Computed values

When MgSnN2 in P3m1, #156 (at 20 GPa) is calculated with DFT (PBEsol), the volume is 12.4 Å³/atom.
When BaAg2O2 in P-3m1 is calculated with SevenNet-l3i5 (machine-learned potential) (remark: without LO-TO splitting), the top optical phonon is 282 cm-1.
When Mg3Zn5S8 in Pm, #6 is calculated with DFT (r2SCAN), the volume is 20.7 Å³/atom.
We ran PBEsol+U on MgZnO2 in R-3m, #166 (-4.5% equibiaxial strain in (0001)) and found that its static permittivity is 13.1.
When Mg4TeSe3 in R3m, #160 (-2% equibiaxial strain in (0001)) is calculated with DFT (PBE), the lattice constant a is 4.240 Å, the lattice constant c is 43.13 Å, the density is 3.426 g/cm³, the mean distance to the nearest neighbour is 2.609 Å, the shortest distance from Se to its first shell of neighbours is 2.590 Å and the longest distance from Se to its first shell of neighbours is 2.598 Å.
When GaSb in Immm, #71 is calculated with DFT (r2SCAN) (remark: doubtful: it includes the strain energy of another functional's geometry), the energy relative to the wurtzite structure is 303.5 meV/atom.
When rhombohedral In2O3 ((0001) in-plane biaxial strain of -2.4%, no out-of-plane cell relaxation) is calculated with DFT (PBEsol) (remark: without LO-TO splitting), the top optical phonon is 641 cm-1. Measurements on unstrained In2O3 (R-3c) find a highest zone-centre phonon of 590.3 cm⁻¹ (powder, room-temperature Raman scattering).
We ran DFT (PBEsol) on Co3Pb2 in R-3m, #166 and found that its lattice constant a is 5.377 Å, its lattice constant c is 19.32 Å, its density is 12.18 g/cm³ and its mean distance to the nearest neighbour is 2.540 Å.
When Fe6CoPtNi2 in P4mm is calculated with WC (remark: doubtful: it includes the strain energy of another functional's geometry), the energy of formation is 0.00 eV/atom.
We ran AM05 on Be3ZnO3Se in Pm, #6 (remark: doubtful) and found that its lowest optical phonon at the zone centre (negative if imaginary) is 74.94 cm⁻¹.
We ran PET-MAD-S 1.6 (machine-learned potential) on BaBiO2Cl in Cmcm (on the lattice of PbBiO2Cl) and found that its shear modulus (Hill average) is 24.08 GPa and its Young's modulus (Hill average) is 64.97 GPa.
We ran PBE0@PBE on cotunnite HfO2 (at 1.5 GPa) and found that its calculated smallest direct gap is 5.848 eV. When HfO2 (phase not stated) at ambient pressure is measured, the smallest direct gap is 5.9 eV.
We ran DFT (PBEsol) on RbCs4I3Br2 in P4/mmm, #123 and found that its lowest optical phonon at the zone centre (negative if imaginary) is 19.47 cm⁻¹.
We ran PET-OMAD-S (machine-learned potential) on rutile-type CaBr2 (remark: without LO-TO splitting) and found that its top optical phonon is 205 cm-1.
When wurtzite CdTe (-0.5% strain applied along the [0001] axis) is calculated with bond-order (force field), the volume is 34.0 Å³/atom. In experiments on unstrained CdTe (F-43m), the volume is 34.01 Å³/atom (diffraction).
We ran vdW-DF-cx on Pb2HfZrO6 in R3m (+2.4% biaxial strain in the (11-20) plane) and found that its mean electron mass is 0.39 m_e.